{"formula": "ZrHfC2", "sg": "P4/mmm, tetragonal", "xc": "PET-MAD-S 1.6 (machine-learned potential)", "mean atomic volume [Å3/atom]": 12.8}
{"formula": "perovskite AlTi3C", "case": "at 4 GPa", "xc": "DFT (PBEsol)", "mean atomic volume [Å3/atom]": 13.9}
{"formula": "In4AsP3", "sg": "Cm", "case": "Cm order with 46% unlike pairs", "xc": "GFN1-xTB (tight binding)", "mean atomic volume [Å3/atom]": 26.9}
{"formula": "TiPbO2S", "sg": "P4/mmm, tetragonal", "xc": "DFT (LDA)", "mean atomic volume [Å3/atom]": 14.7}
{"formula": "ScAlB2N4", "sg": "Pm", "xc": "DFT (PBE)", "mean atomic volume [Å3/atom]": 9.8}
{"formula": "rock-salt TaC", "experiment": "volume 11.04 Å³/atom (diffraction)", "xc": "optB88-vdW", "mean atomic volume [Å3/atom]": 11.2}
{"formula": "Ti2PbBaO6", "sg": "P4/mmm, tetragonal", "xc": "DFT (r2SCAN)", "mean atomic volume [Å3/atom]": 12.5}
{"formula": "TlIn3SbBi3", "sg": "Amm2, orthorhombic", "case": "biaxial ε_∥ = +3%, (001) plane", "xc": "DFT (r2SCAN)", "mean atomic volume [Å3/atom]": 31.3}
{"formula": "ZnAgPt2", "sg": "Pmmm, orthorhombic", "case": "biaxial ε_∥ = +1%, (100) plane", "xc": "DFT (PBEsol)", "mean atomic volume [Å3/atom]": 15.1}
{"formula": "BVO4", "sg": "I-4", "case": "-0.8% uniaxial strain along [110]", "xc": "vdW-DF", "mean atomic volume [Å3/atom]": 14.0}
{"formula": "In2Sc2YN5", "sg": "Cm, monoclinic", "case": "biaxial ε_∥ = -1%, (001) plane", "xc": "DFT (PBE)", "mean atomic volume [Å3/atom]": 12.6}
{"formula": "zinc-blende SnC", "sg": "F-43m", "xc": "SCAN", "mean atomic volume [Å3/atom]": 16.0}